Simulation summary

| compound | space group | system | measured | theory | remark | result |
|---|---|---|---|---|---|---|
| TiIrSi2(010) slab | Pmc21 | 9.3 Å slab | - | DFT (PBEsol) | - | average distance from each atom to its closest neighbor 2.387 angstrom; extent of the slab's atomic coordinates along the surface normal 8.753 angstrom; shortest nearest-neighbor distance 2.301 angstrom |
| Mo3ReS8 | Pmm2 | neutral missing S atom (site 3 of 4), 24-site supercell | - | PBE+D3(BJ) | - | average outward displacement of the defect's nearest neighbors -0.019 angstrom; maximum atomic displacement in the host lattice 0.042 angstrom |
| Ga10AlSbP12 | P1 | - | - | DFT (PBEsol) | - | D_calc 4.087 g/cm3; average distance from each atom to its closest neighbor 2.353 angstrom; length of lattice vector a 6.729 angstrom; cell parameter along the b axis 7.675 angstrom; unit-cell edge length c 10.43 angstrom; average distance from Al to its 4 nearest neighbors 2.372 angstrom |
| MgIn2Sn | Cmmm | - | - | DFT (PBEsol) | - | ω_max(Γ) of the simulation cell 178.7 cm^-1 |
| Fe3Ni2 | - | film with its surfaces parallel to the (001) planes, ~13 Å slab cut parallel to the {100} planes of the tetragonal parent structure | - | DFT (PBE) | - | calculated E_g 0.00 eV |
| Sb4SeTe5 | Cm | - | - | PET-OMat-S (machine-learned potential) | - | mean atomic volume 34.5 Å3/atom |
| Cs6Cl5Br | Cmmm | neutral missing Cl atom (site 2 of 3), 24-site supercell | - | DFT (PBEsol) | doubtful | net spin magnetisation per cell 1 μ_B |
| KHg2 | Imma | - | volume 30.55 Å³/atom (diffraction) | PET-OMAD-S (machine-learned potential) | - | mean atomic volume 30.0 Å3/atom |